## TiSi, (001) surface slab, thickness ~10 Å, C replacing the outermost Si atoms
DFT-LDA results
density of states within about 0.2 eV of the Fermi level: 0.735 states/eV per atom

## orthorhombic HfGe2 in Cmcm, (010)-oriented surface, 14.7 Å slab
DFT (PBEsol) results
surface energy: 1.4 J/m²

## L12 PtNi3, (111)-oriented surface, 10.6 Å slab
DFT (PBEsol) results
work function: 5.3 eV

## SnGeSi2O8 in P1
DFT (PBEsol) results
density: 3.407 g/cm³
mean distance to the nearest neighbour: 1.694 Å
lattice constant b: 5.017 Å
lattice constant c: 7.298 Å
mean distance from Sn to its 4 nearest neighbours: 1.948 Å

## stishovite (SiO2) in P4_2/mnm, (110)-oriented surface, 8.9 Å slab
DFT-LDA results
computed smallest direct gap: 3.431 eV
lab value: bulk SiO2 (P42/mnm): optical gap = 8.75 eV (single crystal, 290 K, optical absorption threshold)

## trigonal H2Cd2O2BrCl in P3m1
DFT (PBEsol) results
lattice constant a: 3.697 Å
lattice constant c: 10.40 Å
density: 5.049 g/cm³
mean distance to the nearest neighbour: 1.739 Å
shortest distance between two atoms: 0.982 Å

## orthorhombic KNaTe in Pnma, (001)-oriented surface, 4.6 Å slab
DFT (PBEsol) results
computed smallest direct gap: 1.892 eV

## tetragonal HfO2 in P4_2/nmc, nitrogen-on-oxygen substitution (N_O), doped with 25% nitrogen and biaxially strained by -2% in the (001) plane
WC results
remark: doubtful: the moment doesn't fit the electron count, so bands are partly filled on this k-mesh
net spin moment of the cell: 0.744 μB
largest spin moment on one atom: 0.517 μB

## ilmenite CdSnO3 in R-3, neutral Sn vacancy, 30-atom cell
HSE06@PBE results
remark: doubtful
computed widest gap near the Fermi level: 0.346 eV
lab value: undoped CdSnO3 (ilmenite, R-3): band gap = 3.07 eV

## La3ScGe3 in P-6m2
DFT (r2SCAN) results
density of states within about 0.4 eV of the Fermi level: 0.415 states/eV per atom

## HgTe in F-43m
PBE+D3 results
volume: 35 Å³ per atom
lab value: volume = 34.01 Å³/atom (diffraction)

## TaNb3N4 in P-6m2, O substituting for N (next to 6 Nb), 25% O
DFT-LDA results
density of states within about 0.4 eV of the Fermi level: 0.365 states/eV per atom

## rhombohedral CoSi2 in R-3m, with -1% equibiaxial strain applied parallel to (111)
DFT-LDA results
density of states within about 0.4 eV of the Fermi level: 0.364 states/eV per atom

## cristobalite-type BAsO4, (100)-oriented surface, 4.5 Å slab
HSE06@PBE results
electron affinity: 3.0 eV

## PdNiSi2 in Pmm2, C substituting for Si (next to 2 Ni, 4 Pd and 4 Si), 12.5% C
DFT (r2SCAN) results
lattice constant a: 3.258 Å
lattice constant b: 3.159 Å
lattice constant c: 4.916 Å
mean distance from the doped site to its 10 nearest neighbours: 2.573 Å
change in volume per atom: -1.462 %

## orthorhombic ordered TiNCl0.5Br0.5 in Pmm2, atomically thin sheet, 1-layer-thick film
PBE+D3(BJ) results
energy of formation: -1.5 eV per atom